Simulation summary

Formula, Symmetry, System, measured, Theory, Remark, Magnetic moment per atom [Bohr magnetons per atom]
Al2CrN3, C2/m, -, -, r²SCAN, -, 0.00
TiCrSi3C5, P3m1, -, -, v2-sregTM, -, 0.20
Mn2Ni3Cu, P4/mmm, on the lattice of Mn2Pd3Cu, -, r²SCAN, doubtful: it relaxed to a cell whose proportions differ from the given one's by over 8%, 0.00
CaMnCr4Se8, F-43m, -, -, r²SCAN, -, 1.21
Fe5Ga, Cmmm, -0.8% biaxial strain in the (001) plane, -, GGA-PBEsol, -, 1.77
Pr2Zr2O5S2, I4/mmm, -, -, HISS, -, 0.36
Heusler MnCo2Sn, -, +3% biaxial strain in the (001) plane, unstrained MnCo2Sn (Fm-3m): saturation moment per atom = 1.27 μB (saturation magnetisation), HSE, -, 1.93
stannite-type Cu2MnSnSe4, -, +1% biaxial strain in the (001) plane, -, r²SCAN, -, 0.62
Gd3ScO, Pm-3m, +1.2% biaxial strain in the (001) plane, -, GGA-PBEsol, not the ground state, 4.33
MoFe2GaN, P4/mmm, -, -, HSE, doubtful, 0.86
Na3CrH6, R-3, -, -, PBEsol+SOC, -, 0.30
TaCo2Al, Fm-3m, -, saturation moment per atom = 0.375 μB, TPSS, -, 0.50